Calculated properties

Q: What does HSE06 give for potassium tetraiodozincate (Cmcm)?
A: The calculated lowest direct bandgap is 4.09 eV.

Q: What does r²SCAN give for strontium metatantalate (Cmcm)?
A: The formation energy from the elements is -3.21 eV/atom.

Task: estimate the r²SCAN result for W<sub>2</sub>Re<sub>4</sub>B<sub>3</sub> (Ibam).
Answer: net spin moment 0.00 Bohr magnetons per atom

Q: What does r²SCAN give for ScAlSi<sub>2</sub>O<sub>7</sub> (C2)?
A: The crystallographic density D<sub>x</sub> is 3.48 g/cm³, the formation energy with respect to competing phases is 34 meV per atom and the atomization energy per atom is 6.61 eV/atom.

Q: What does r²SCAN give for NaMnWBr<sub>6</sub> (P312)?
A: The magnetisation μ_0M computed with the r²SCAN functional is 0.09 T.

Q: What does r²SCAN give for brannerite-type MgV2O6 (C2/m)?
A: The net spin moment is 0.00 Bohr magnetons per atom.

Experiment gives ZnMnGe2N4 (alloy, Pna21) a band gap of 2.6 eV (diffuse reflectance).
Task: estimate the r²SCAN result for ZnMnGe<sub>2</sub>N<sub>4</sub> (P2<sub>1</sub>).
Answer: calculated lowest direct bandgap 1.74 eV

Task: estimate the r2SCAN+rVV10 result for Li<sub>4</sub>Mn<sub>3</sub>CrO<sub>8</sub> (R-3m).
Answer: net spin moment 0.56 Bohr magnetons per atom

Q: What does r2SCAN+rVV10 give for defect chalcopyrite CdIn2Te4 (I-4)?
A: The formation energy from the elements is -0.47 eV/atom.

Task: estimate the r²SCAN result for As<sub>2</sub>P<sub>2</sub>Te (P2<sub>1</sub>).
Answer: calculated lowest direct bandgap 1.18 eV

Q: What does r2SCAN+rVV10 give for TlTmTe2 (P63/mmc)?
A: The shear modulus μ is 21.5 GPa and the Young's modulus is 54 GPa.

As measured, NaH (Fm-3m) has a density of 1.36 g/cm³ (rock salt, X-ray density) and a cohesive energy of 91.8 kcal/mol (298 K).
Task: estimate the r²SCAN result for NaH (Fm-3m).
Answer: crystallographic density D<sub>x</sub> 1.45 g/cm³, formation energy with respect to competing phases -288 meV per atom and atomization energy per atom 1.99 eV/atom